Computed values

Compound	Symmetry	System	Method	Remark	Result	experimental value
Sc4AlInN6	Pm	-	DFT (r2SCAN)	-	theoretical minimum direct band gap 1.279 eV	-
ordered WS1.5Se0.5	#6	-	HSE06@PBE	-	theoretical bandgap 1.32 eV	-
Na2H2AsCl	Pm	-	PBE+SOC	doubtful: it includes the strain energy of another functional's geometry	E_form -0.66 eV atom⁻¹	-
ZnSiN2	P3m1	-	GW (G0W0 from PBE)	-	theoretical minimum direct band gap 1.740 eV	-
Si4C3Ge	Cm	-	DFT-PBEsol	-	density of states within about 0.2 eV of the Fermi energy 0.147 states/eV per atom	-
B4Al2P5As	Pmm2	-	PET-MAD-S 1.6 (machine-learned potential)	-	lowest zone-center optical phonon frequency (negative if imaginary) 95.51 cm⁻¹	-
VMo2C3	#187	-	SevenNet-l3i5 (machine-learned potential)	-	bulk modulus K 348 GPa	-
GaIn3N4	P-43m	-	DFT-PBE	-	Voigt–Reuss–Hill shear modulus 60.71 GPa; Hill-averaged Young's modulus 157.9 GPa; C11 178.2 GPa; C12 108.6 GPa; C44 88.15 GPa	-
B6O (boron suboxide)	#166	-1.5% uniaxial strain along [0001]	SCAN	doubtful	directional harmonic mean hole mass ⟨1/mh*⟩⁻¹ 0.500 m₀	-
ReVS4	#164	-	DFT (r2SCAN)	doubtful: it includes the strain energy of another functional's geometry	E_form -0.68 eV atom⁻¹	-
Sr2MgWO6 (strontium magnesium tungstate)	#87	+1% uniaxial strain along [001]	HSE06@PBE	-	theoretical minimum direct band gap 4.960 eV	unstrained Sr2MgWO6 (I4/m): optical gap = 3.6 eV (at room temperature, from the onset of optical absorption)
rock-salt titanium monocarbide	-	-	DFT-PBE	-	density of states within about 0.2 eV of the Fermi energy 0.150 states/eV per atom; Fermi velocity averaged over the Fermi surface 5.697 10⁵ m/s; Voigt–Reuss–Hill shear modulus 178.9 GPa; Hill-averaged Young's modulus 434.1 GPa; C11 513.5 GPa; C12 121.2 GPa	shear modulus = 193.1 GPa, Young's modulus = 451 GPa (NaCl type, 298 K), C11 = 500 GPa (cubic, single crystal, 298 K), C12 = 110 GPa (single crystal)
AlB2P3	#156	-	PET-OMAD-S (machine-learned potential)	doubtful: it includes the strain energy of another functional's geometry	E_form 0.05 eV atom⁻¹	-
Hf3W3Sb2	#155	-	DFT-PBEsol	-	mean atomic volume 18.2 Å³ per atom	-
PbHgAsBr	#160	-	PET-OMAD-S (machine-learned potential)	-	C11 30.91 GPa; C12 12.10 GPa; C13 3.99 GPa; C33 14.29 GPa; C44 -3.31 GPa	-
Fe3Co6InAl2	#71	-	RPBE	doubtful: it includes the strain energy of another functional's geometry	E_form -0.15 eV atom⁻¹	-
YbTe	Fm-3m	-	HSE06+SOC	-	theoretical bandgap 0.89 eV	band gap = 1.8 eV (from the 4f states to the 5d bands, at an unstated temperature)
wurtzite aluminium phosphide	-	-	DFT (r2SCAN)	-	theoretical bandgap 2.30 eV	AlP (cubic, F-43m): band gap = 2.42 eV
ordered Sn0.25Ge0.75	#164	+4.5% biaxial strain in the (0001) plane, other dimensions held	PET-OMAD-S (machine-learned potential)	without LO-TO splitting	highest-frequency Γ mode without LO–TO splitting 243 cm⁻¹	-
Cu4AlVO8	#10	-	RPBE	-	mean atomic volume 10.6 Å³ per atom	-
Y2ScInN4	R-3m	-	DFT (r2SCAN)	-	theoretical bandgap 1.19 eV	-
K2LaLuS4	#12	-	DFT (r2SCAN)	doubtful	effective mass of electrons 0.64 m₀	-
VS2 (vanadium disulfide)	-	free-standing 2D crystal, on the lattice of VSe2	DFT-PBEsol	-	average nearest-neighbor distance 2.361 Å; vertical height h between the lowest and highest atoms 2.848 Å; ⟨d⟩ from the S site to its 3 NNs 2.361 Å	-
AlNbO2Se2	#65	-	revPBE	-	theoretical bandgap 0.00 eV	-
MnP2GeSe6	-	free-standing 2D crystal	DFT-PBEsol	-	unit cell dimension a 6.413 Å; average nearest-neighbor distance 2.315 Å; vertical height h between the lowest and highest atoms 3.404 Å	-
PbCdTe2	#160	-	PET-OMat-S (machine-learned potential)	-	E_form -0.34 eV atom⁻¹	-
CoVF5	C2/c	-	DFT (r2SCAN)	-	maximum spin magnetic moment on a single atom 2.780 μ_B	-
ordered In0.5Ga0.5AlO3	#146	+1.6% biaxial strain in the (0001) plane	DFT-PBE	doubtful	directional harmonic mean hole mass ⟨1/mh*⟩⁻¹ 1.862 m₀	-
ZrPdSe4	#10	-1.2% uniaxial strain along [001]	rev-vdW-DF2	-	unit cell dimension a 5.923 Å; b-axis lattice constant 3.774 Å; lattice parameter c 6.044 Å; mass density 6.319 g cm⁻³; average nearest-neighbor distance 2.599 Å; min. Se–1NN distance 2.559 Å	-
PbWS2Se2	#10	-1.6% uniaxial strain along [001]	rev-vdW-DF2	-	mean atomic volume 22.9 Å³ per atom	-
SnSiGe2	I-42d	+3% biaxial strain in the (001) plane, other dimensions held	PET-OMAD-S (machine-learned potential)	-	energy relative to the unstrained structure 17.58 meV atom⁻¹; ⟨σ∥⟩ (tension positive) 3.575 GPa	-
pseudobrookite magnesium dititanate	-	+2% biaxial strain in the (100) plane	rigid-ion Morse (force field)	-	energy relative to the unstrained structure 5.816 meV atom⁻¹; ⟨σ∥⟩ (tension positive) 3.911 GPa	-